We ran r²SCAN+D4 on Al4Sb2Te3 [Imm2] and found that its V/N is 31 Å³/atom.
We ran r2SCAN on IrCoFe2 [Fm-3m, #225] and found that its V/N is 13 Å³/atom.
We ran r²SCAN+D4 on NbS3-I [P-1] and found that its V/N is 19 Å³/atom.
We ran r2SCAN on Lu3MgCo7Ga [R3m] and found that its V/N is 15 Å³/atom.
When SnAu4Pd5 [P-4m2, #115] is calculated with r2SCAN, the V/N is 16 Å³/atom.
When Bi2Na6O [C2/c, #15] is calculated with r²SCAN+rVV10, the V/N is 25 Å³/atom.
We ran HSE06+D3 on Ca2Zn2As2Te [R-3m] and found that its V/N is 23 Å³/atom.
We ran r2SCAN on MnCoTe2 [P-3m1, #164] and found that its V/N is 21 Å³/atom.
We ran r2SCAN on Nb2Ta3Co2Ba7O21 [R-3m, #166] and found that its V/N is 14 Å³/atom.
We ran r²SCAN+rVV10 on Bi3In3Hf12Cs [R-3m, #166] and found that its V/N is 25 Å³/atom.
We ran r2SCAN on HfGe2 [Pmmn] and found that its V/N is 18 Å³/atom. When HfGe2 (Cmcm) is measured, the volume is 18.03 Å³/atom (diffraction).
We ran r2SCAN on Sn16TcGe8Si7 [P-4, #81] and found that its V/N is 28 Å³/atom.
We ran HSE06+D3 on Ge7Se12Cl4 [P-4, #81] and found that its V/N is 26 Å³/atom.
We ran r2SCAN on Ac6Ba2N7 [R-3m, #166] and found that its V/N is 24 Å³/atom.
When double perovskite PtMgLa2O6 is calculated with r²SCAN+rVV10, the V/N is 12 Å³/atom.
We ran r²SCAN+rVV10 on Y2LaCsF10 [I4/mmm, #139] and found that its V/N is 15 Å³/atom.
We ran r2SCAN on Al3MgLiP4 [Pmn21, #31] and found that its V/N is 20 Å³/atom.
When AlMoTi2 [Pmma, #51] is calculated with r2SCAN, the V/N is 16 Å³/atom.
We ran r²SCAN+U+rVV10 on NiBF5 [C2/c, #15] and found that its V/N is 12 Å³/atom.
When Pd3Zr25Ge12 [P-31m, #162] is calculated with r2SCAN, the V/N is 20 Å³/atom.
We ran r²SCANh on Cu24BiAs7S32 [Cm, #8] and found that its V/N is 18 Å³/atom.
We ran r2SCAN on Cu8Sm3KSi6As2 [P4/mmm, #123] and found that its V/N is 17 Å³/atom.
When Ti5Hg3Br10 [Cm, #8] is calculated with rev-vdW-DF2, the V/N is 28 Å³/atom.
When AuCu5Ge5BO18 [P1, #1] is calculated with r²SCANh, the V/N is 16 Å³/atom.